Task: estimate the SG4 result for Ta4NbGa3 in I4/mmm.
Answer: volume 16.5 Å³ per atom

Q: What does rev-vdW-DF2 give for InGa2S4 in Pm?
A: The volume is 20.6 Å³ per atom.

Q: What does r2SCAN give for Zn2SnSe4 in I-4?
A: The volume is 25.7 Å³ per atom.

Q: What does PBEsol give for GaBiS2 in R-3m?
A: The volume is 22.5 Å³ per atom.

Q: What does rVV10 give for C30H36Br2N2S4 in P-1?
A: The volume is 10.4 Å³ per atom.

Q: What does optB86b-vdW give for Pd3Se2 in R32?
A: The volume is 18.9 Å³ per atom.

Task: estimate the PBEsol result for TiNbO4 in C2/m.
Answer: volume 12.6 Å³ per atom

Q: What does PBEsol give for bismuth(III) sulfide in P31c (-0.8% biaxial strain in the (0001) plane)?
A: The volume is 24.5 Å³ per atom.
Experimentally, unstrained Bi2S3 (Pnma) has a volume of 24.91 Å³/atom (diffraction).

Task: estimate the HSE06 result for Ag2Zn2AlGaSe6 in P1.
Answer: volume 24.4 Å³ per atom

Task: estimate the r2SCAN result for theta-Al2Cu in I4/mcm (-2.4% biaxial strain in the (100) plane).
Answer: volume 14.0 Å³ per atom
In experiments on unstrained Al2Cu (I4/mcm), the volume is 14.96 Å³/atom (diffraction).

Task: estimate the SOGGA result for Ni8PdAuSn2 in P-1 (at 5 GPa).
Answer: volume 12.3 Å³ per atom

Q: What does r2SCAN give for Ba6SSe3Te2 in C2/m (-1.6% biaxial strain in the (100) plane)?
A: The volume is 37.5 Å³ per atom.